Simulation summary

formula, symmetry, system, method, volume per atom [Å³/atom], measured
Nb2MoRu9, P4/mmm, -4.5% biaxial strain in the (110) plane, PBE, 13.8, -
rhombohedral tin telluride, -, -, r²SCAN, 32.9, SnTe (Fm-3m): volume = 31.55 Å³/atom (diffraction)
SnGe, F-43m, -, GFN1-xTB (tight binding), 28.3, -
wurtzite AlP, P63mc, +1% uniaxial strain along [11-20], PBE, 21.0, -
WCrN2, #25, -, r²SCAN, 9.2, -
boron phosphide, #187, -, PBEsol, 10.2, BP (F-43m): volume = 11.77 Å³/atom (diffraction)
Co2PdPtSi4, #6, -3% uniaxial deformation along [010], MACE-MPA-0 (machine-learned potential), 13.2, -
L12 PtFe3, -, (001) plane strained biaxially by +2%, r²SCAN, 12.9, unstrained PtFe3 (Pm-3m): volume = 12.97 Å³/atom (diffraction)